Simulation summary

Q: What does GGA-PBEsol give for TiNbNO₃ (space group P2₁) (in the unit cell of ZrNbNO₃)?
A: The static relative permittivity is 29.7.

Task: estimate the GGA-PBE result for orthorhombic tridymite (SiO₂) (space group C222₁) (ε_biax = -1.2% in the (001) plane).
Answer: static relative permittivity 4.0
Experimentally, unstrained SiO2 (amorphous, fused quartz) has a static permittivity of 3.9 (at 1 MHz).

Q: What does GGA-PBEsol give for CuAlSe₂ (space group R3̄m)?
A: The static relative permittivity is 10.8.
When CuAlSe2 (I-42d) is measured, the static permittivity is 8.28 (in the basal plane, polarised infrared reflectivity).

Task: estimate the PBE+D3(BJ) result for ordered W₀.₅Mo₀.₅S₂ (space group P6̄m2) (P = 1.5 GPa).
Answer: static relative permittivity 12.7

Task: estimate the r²SCAN+D4 result for wurtzite AlN (space group P6₃mc).
Answer: static relative permittivity 8.1
In the lab, AlN (P63mc) shows a static permittivity of 9.1 (hexagonal).

Q: What does GGA-PBE give for KAuSeO6 (space group P312) (at 12 GPa)?
A: The static relative permittivity is 8.0.

Task: estimate the PBE+D3(BJ) result for AlCl3 (space group C2/m) (+1% uniaxial strain along [010]).
Answer: static relative permittivity 5.7

Q: What does GGA-PBE give for ordered Mg₀.₅Zn₀.₅Se (space group P3m1) (+1% [11̄00] uniaxial strain, lateral dimensions fixed)?
A: The static relative permittivity is 9.2.

Q: What does GGA-PBE give for ordered AlP₀.₅As₀.₅ (space group P4̄m2) (under +3% shear between [100] and [001])?
A: The static relative permittivity is 11.0.

Task: estimate the GGA-PBE result for LaLuS3 (space group P3m1) (remark: doubtful).
Answer: static relative permittivity 21.6

Q: What does GGA-PBEsol give for ZrO₂ (space group P4₂/nmc) (+3% [110] uniaxial strain, lateral dimensions fixed)?
A: The static relative permittivity is 113.9.
When unstrained ZrO2 (tetragonal, P42/nmc) is measured, the static permittivity is 26 (ceramic, 298 K, at 100 kHz).

Q: What does GGA-PBE give for LaAlO₃ (space group P3m1)?
A: The static relative permittivity is 20.9.
In the lab, LaAlO3 (phase not stated) shows a static permittivity of 25 (at microwave frequencies).

Task: estimate the GGA-PBE result for LuF₃ (space group Pm3̄m).
Answer: static relative permittivity 6.0
In the lab, LuF3 (Pnma) shows a static permittivity of 16.11 (along c, 295 K, polarized infrared reflectance).

Task: estimate the GGA-PBEsol result for B2 CsI.
Answer: static relative permittivity 7.7
Measurements on CsI (Pm-3m) find a static permittivity of 6.59.

Q: What does GGA-PBEsol give for GeSi₂N₄ (space group R3m)?
A: The static relative permittivity is 13.4.

Q: What does GGA-PBEsol give for ordered In₁.₅Al₀.₅O₃ (space group R3)?
A: The static relative permittivity is 12.9.